{"formula": "TiVRu4Ni2", "sg": "Cmmm", "xc": "PET-OMat-S (machine-learned potential)", "volume [Å³/atom]": 13.1}
{"formula": "AlB2-type B2Zr", "sg": "P6/mmm, no. 191", "xc": "MS-B86bl", "density of states within about 0.2 eV of the Fermi level [states/eV per atom]": 0.104}
{"formula": "Bi2S3Sb2Se3", "sg": "Pmc21, no. 26", "xc": "SevenNet-0+D3(BJ) (machine-learned potential)", "volume [Å³/atom]": 24.8}
{"formula": "AlO6SbSr2", "sg": "Fm-3m, no. 225", "case": "V_Sr (q = 0) center, relative to the pure elements, supercell of 40 atoms", "xc": "LAK", "remark": "doubtful: it includes the strain energy of another functional's geometry", "formation energy [eV]": 9.29}
{"formula": "Bi2Fe4O9", "sg": "Pbam", "measured": "a = 7.94, b = 8.44, c = 6.01 Å (diffraction, on the paper's own axes)", "xc": "DFT-r2SCAN", "remark": "not the ground state", "lattice constant a [Å]": 8.064, "lattice constant b [Å]": 8.448, "lattice constant c [Å]": 6.042}
{"formula": "magnesium tungsten oxide MgWO4", "sg": "C2/c, no. 15", "xc": "vdW-DF-cx", "remark": "doubtful", "hole mass (harmonic mean over directions) [m_e]": 1.447}
{"formula": "cobalt silver sulfide Co2AgS4", "sg": "I41/amd, no. 141", "case": "Bi_Ag center, 1/4 substitution", "xc": "HISS", "density of states within about 0.4 eV of the Fermi level [states/eV per atom]": 0.166}
{"formula": "K2MnHgCl6", "sg": "P-1", "case": "(110) surface, 7.2 Å film", "xc": "DFT-HSE06", "remark": "not the ground state", "largest spin moment on one atom [μB]": 4.470}
{"formula": "intermetallic Zr2PdGa", "sg": "P4/mmm, no. 123", "case": "(110) surface plane, t_film = 4.3 Å", "xc": "v2-sregTM", "work function [eV]": 3.82}
{"formula": "intermetallic Rh2AgSn4", "sg": "R-3m, no. 166", "xc": "TM", "density of states within about 0.2 eV of the Fermi level [states/eV per atom]": 0.421}
{"formula": "MnSb2O6", "sg": "P-31m", "measured": "MnSb2O6 (trigonal chiral P321): ordered moment = 4.6 μB (for Mn, 2.6 K, neutron powder diffraction)", "xc": "r2SCAN+rVV10", "largest spin moment on one atom [μB]": 4.584}
{"formula": "intermetallic LaYNi4Ga2", "sg": "P-6m2, no. 187", "case": "Cu_Ni center (next to 3 Ga, 1 La, 3 Ni and 3 Y), 1/16 substitution", "xc": "DFT (LDA)", "remark": "doubtful: it includes the strain energy of another functional's geometry", "substitution energy [eV]": 0.30}
{"formula": "Mg2Ag3In", "sg": "P-3m1", "case": "(11-20) surface, 7.0 Å film", "xc": "DFT-r2SCAN", "work function [eV]": 4.20}
{"formula": "strontium iron platinum oxide Sr4FePtO8", "sg": "Cmmm, no. 65", "xc": "DFT-r2SCAN", "calculated band gap [eV]": 0.00}
{"formula": "tin platinum germanide SnPtGe", "sg": "F-43m, no. 216", "case": "Ge_Sn (q = 0) center, relative to the pure elements, supercell of 24 atoms", "xc": "DFT-PBEsol", "formation energy [eV]": 0.23}
{"formula": "SrMg6La5", "case": "(001) film, about 8 Å thick ({110} on the underlying cubic axes)", "xc": "MVS", "calculated band gap [eV]": 0.00}
{"formula": "Ga2S2Te", "sg": "I41md, no. 109", "case": "Li_Ga center, 1/12 substitution", "xc": "DFT-HSE06", "remark": "doubtful: it includes the strain energy of another functional's geometry", "substitution energy [eV]": 0.50}
{"formula": "RbLiPbCl6", "sg": "P312", "xc": "PET-MAD-S 1.6 (machine-learned potential)", "volume [Å³/atom]": 31.3}
{"formula": "BiF3", "sg": "Cmcm", "case": "(100) surface, 9.5 Å film", "xc": "DFT-r2SCAN", "ionization potential [eV]": 7.32}
{"formula": "CdHg2SeTe2", "sg": "I-4m2, no. 119", "case": "V_Te (q = 0) center, 30-atom simulation cell", "xc": "DFT-r2SCAN", "mean outward shift of the defect site's first shell of neighbours [Å]": -0.116, "largest shift of a host atom [Å]": 0.936}
{"formula": "3R-CaGe2", "case": "(11-20) surface plane, t_film = 9.9 Å", "xc": "PET-OMAD-S (machine-learned potential)", "surface energy [J/m2]": 0.95}
{"formula": "AgBF4", "sg": "Cmcm, no. 63", "xc": "DD-r2SCANH", "calculated widest gap near the Fermi level [eV]": 8.494, "calculated gap between filled and empty levels [eV]": 8.494}
{"formula": "PbBiSbO6", "sg": "P312", "xc": "DFT-HSE06", "longitudinal speed of sound in a polycrystal [km/s]": 4.474, "transverse speed of sound in a polycrystal [km/s]": 2.347, "elastic Debye temperature [K]": 313.9}
{"formula": "intermetallic Ba2SrCa", "sg": "P4mm, no. 99", "case": "(110) surface plane, t_film = 16.9 Å", "xc": "DFT-r2SCAN", "work function [eV]": 2.57}
{"formula": "Ge2Si5Sn", "sg": "Pm, no. 6", "case": "Ga_Ge center (next to 3 Si and 1 Sn), 1/8 substitution", "xc": "DFT-r2SCAN", "substitution energy [eV]": 0.39}
{"formula": "Ti2Al", "sg": "P-62m", "xc": "r2SCAN+D3(BJ)", "density of states within about 0.4 eV of the Fermi level [states/eV per atom]": 0.724}
{"formula": "intermetallic LaPt4In", "sg": "F-43m, no. 216", "xc": "MACE-MPA-0 (machine-learned potential)", "volume [Å³/atom]": 19.4}
{"formula": "rubidium lithium arsenide Rb2LiAs", "sg": "Cmcm, no. 63", "xc": "PET-MAD-S 1.6+D3(BJ) (machine-learned potential)", "bulk modulus [GPa]": 17}
{"formula": "francium lutetium sulfide FrLuS2", "sg": "R-3m, no. 166", "case": "(11-20) surface plane, t_film = 4.0 Å", "xc": "DFT-HSE06", "surface energy [J/m2]": 0.29}
{"formula": "hafnium zirconium titanium nitride Hf3Zr4TiN8", "sg": "Cm, no. 8", "case": "V_N (q = 0) center (site 8 of 8), 48-atom simulation cell", "xc": "DFT-PBEsol", "density of states within about 0.4 eV of the Fermi level [states/eV per atom]": 0.336}
{"formula": "intermetallic Nb5WMo4", "sg": "P4/mmm, no. 123", "case": "(101) surface plane, t_film = 9.4 Å", "xc": "DFT-r2SCAN", "density of states within about 0.2 eV of the Fermi level [states/eV per atom]": 0.864}
{"formula": "NaBeSb", "sg": "P63/mmc", "xc": "LAK", "calculated widest gap near the Fermi level [eV]": 1.304, "calculated gap between filled and empty levels [eV]": 1.304}